Within r2SCAN, Ag1 Pd1 Pt1 Sb1 (F-43m) is found to have a cell parameter a of 6.510 Å, a ρ of 12.79 g/cm^3 and an avg. NN distance rNN of 2.819 Å.
Within r2SCAN, Cu1 In2 (Fm-3m) is found to have a cell parameter a of 6.300 Å, a ρ of 7.789 g/cm^3, an avg. NN distance rNN of 2.728 Å and an average bond length from Cu to its 8 closest atoms of 2.728 Å.
As1 Ga2 Sb1 (P-4m2) (biaxially strained by +2.25% in the (001) plane) was studied in r2SCAN, where its cell parameter a equals 4.273 Å, its unit-cell edge length c equals 11.54 Å, its ρ equals 5.296 g/cm^3, its avg. NN distance rNN equals 2.564 Å, its minimum distance from Ga to its nearest neighbors equals 2.518 Å and its largest Ga–ligand distance in the first coordination shell equals 2.639 Å.
Experimentally, MgCu4Sn (F-43m) has a = 7.042 Å. Within r2SCAN, MgCu4Sn (F-43m) is found to have a cell parameter a of 6.989 Å, a ρ of 7.727 g/cm^3, an avg. NN distance rNN of 2.607 Å, a minimum distance from Mg to its nearest neighbors of 2.897 Å and a largest Mg–ligand distance in the first coordination shell of 3.026 Å.
Bi1 In1 O6 Sb1 Sc1 (R3) was studied in r2SCAN, where its cell parameter a equals 5.872 Å, its unit-cell edge length c equals 14.98 Å, its ρ equals 6.532 g/cm^3, its avg. NN distance rNN equals 2.042 Å, its minimum distance from In to its nearest neighbors equals 2.116 Å and its largest In–ligand distance in the first coordination shell equals 2.247 Å.
As measured, unstrained Zr3GeO8 (I-42m) has a = 5.005, c = 10.452 Å (diffraction). Zr3GeO8 (I-42m) (-2% biaxial strain in the (110) plane) was studied in r2SCAN, where its cell parameter a equals 5.007 Å, its unit-cell edge length c equals 10.28 Å, its ρ equals 6.114 g/cm^3, its avg. NN distance rNN equals 1.934 Å, its minimum distance from Ge to its nearest neighbors equals 1.762 Å and its largest Ge–ligand distance in the first coordination shell equals 1.779 Å.
Ca2 O4 Pt1 (Cmmm) was studied in HSE06, where its cell parameter a equals 6.812 Å, its unit-cell parameter b equals 9.227 Å, its unit-cell edge length c equals 3.218 Å, its ρ equals 5.570 g/cm^3 and its avg. NN distance rNN equals 2.135 Å.
When unstrained Ag3In (Pm-3m) is measured, a = 4.144 Å (diffraction). α′-Ag3In (under uniaxial strain of +1% in the [111] direction) was studied in r2SCAN (remark: doubtful: the k-mesh, or the interpolation on it, may be too coarse), where its cell parameter a equals 4.191 Å, its ρ equals 9.895 g/cm^3, its avg. NN distance rNN equals 2.949 Å, its minimum distance from Ag to its nearest neighbors equals 2.949 Å, its largest Ag–ligand distance in the first coordination shell equals 2.977 Å and its mean ε_trans equals -0.427 %.
Within r2SCAN, MgCd4S2Se3 (Imm2) is found to have a cell parameter a of 4.238 Å, a unit-cell parameter b of 4.247 Å, a unit-cell edge length c of 29.84 Å, a ρ of 4.793 g/cm^3 and an avg. NN distance rNN of 2.569 Å.
As measured, unstrained BaTiO3 (P4mm) has a density of 5.9 g/cm³ (single crystal, given as specific gravity). As measured, unstrained BaTiO3 (R3m) has a = 5.654, c = 6.954 Å (diffraction). rhombohedral BaTiO3 (biaxially strained by +0.8% in the (11-20) plane) was studied in r2SCAN, where its cell parameter a equals 5.710 Å, its unit-cell edge length c equals 7.050 Å, its ρ equals 5.869 g/cm^3, its avg. NN distance rNN equals 2.048 Å, its minimum distance from Ti to its nearest neighbors equals 1.862 Å and its largest Ti–ligand distance in the first coordination shell equals 2.206 Å.
In the lab, unstrained CdS (P63mc) shows a density of 4.82 g/cm³ (300 K). In the lab, unstrained CdS (hexagonal, P63mc) shows a = 4.136, c = 6.713 Å. wurtzite CdS (P63mc) (+1% uniaxial strain along [11-20]) was studied in r2SCAN, where its cell parameter a equals 4.163 Å, its unit-cell edge length c equals 6.756 Å, its ρ equals 4.698 g/cm^3, its avg. NN distance rNN equals 2.548 Å, its minimum distance from S to its nearest neighbors equals 2.548 Å and its largest S–ligand distance in the first coordination shell equals 2.554 Å.
As measured, Fe3Si (Fm-3m) has a = 5.653 Å and a density of 7.23 g/cm³ (cubic). D03 Fe3Si was studied in r2SCAN, where its cell parameter a equals 5.625 Å, its ρ equals 7.299 g/cm^3, its avg. NN distance rNN equals 2.436 Å, its minimum distance from Fe to its nearest neighbors equals 2.436 Å and its largest Fe–ligand distance in the first coordination shell equals 2.436 Å.